crystal & space group & case & method & result & lab value \\
\hline
RbNaAuBr4 & Pmmm & - & DFT (r2SCAN) & density 4.463 g cm⁻³; mean distance to the closest neighbouring atom 2.801 angstrom; cell parameter a 4.107 angstrom; b 7.271 angstrom; unit-cell edge length c 7.788 angstrom; mean bond length between the Na site and its 8 nearest neighbours 3.229 angstrom & - \\
Cd2HgSe2Te & Cm, no. 8 & - & PET-OMat-S (machine-learned potential) & minimum optical phonon frequency ω_min at the Γ point (imaginary modes negative) 25.11 cm^-1 & - \\
La2Cu4P3 & I-4m2, no. 119 & in the La2Pd4P3 lattice & HISS+SOC & electronic density of states near the Fermi level (within about 0.2 eV) 0.310 states/eV per atom & - \\
Fe3Si4 & C2/m, no. 12 & spin-polarized, FM & DFT (r2SCAN) & cell parameter a 11.04 angstrom; b 3.692 angstrom; unit-cell edge length c 4.682 angstrom; density 5.075 g cm⁻³; mean distance to the closest neighbouring atom 2.354 angstrom; β (conventional cell) 106.3 ° & - \\
CaSnS2 & Fd-3m, no. 227 & - & PET-OMat-S+D3(BJ) (machine-learned potential) & incompressibility 58 GPa & - \\
Ba2TiGeO6 & P4/mmm, no. 123 & in the Ba2ZrGeO6 lattice & hybrid DFT (HSE06) & lowest photon energy hν with α ≥ 10 μm⁻¹ 4.040 eV; reflectance at 589 nm 14.50 %; optical constant n at 589 nm 2.230; imaginary refractive index (589 nm) 0.000; optical constant n at 193 nm 1.818; imaginary refractive index (193 nm) 0.643 & - \\
Ga2S2Te & R-3m, no. 166 & (0001)-plane biaxial strain: -3% & r²SCAN+D4 & electronic density of states near the Fermi level (within about 0.2 eV) 0.224 states/eV per atom & - \\
ordered In0.2Al0.8N & Imm2, no. 44 & - & DFT (PBEsol) & incompressibility 186 GPa & - \\
Rb2LiGaF6 & Fm-3m, no. 225 & - & DFT (r2SCAN) & volume per atom 13.5 Å^3/atom & Rb2LiGaF6 (R-3m): volume 14.17 Å³/atom (diffraction) \\
Ga4TaNb3O16 & C2, no. 5 & - & DD-r²SCANH & calculated energy band gap 5.37 eV & - \\
In3Se4 & R-3m, no. 166 & - & r²SCAN+D3(BJ) & calculated energy band gap 0.00 eV & In3Se4 (phase not stated): optical gap 0.55 eV (approximate, self-doped n-type) \\
NbTa2Ge2Si4 & Fmm2, no. 42 & - & DFT (r2SCAN) & volume per atom 15.1 Å^3/atom & - \\
defect chalcopyrite CdAl2Te4 & I-4, no. 82 & - & HSE06@PBE & calculated direct band gap 2.394 eV & - \\
Cs2FeF6 & P-3m1 & spins alternating (10-11) planes & TM & largest on-site spin moment 3.257 μ_B & - \\
Hf6MoSi & Pm-3, no. 200 & - & DFT (r2SCAN) & formation energy per atom -0.02 eV/atom & - \\
NaCaPbNbO6 & F-43m, no. 216 & - & MACE-MPA-0 (machine-learned potential) & minimum optical phonon frequency ω_min at the Γ point (imaginary modes negative) -214.7 cm^-1 & - \\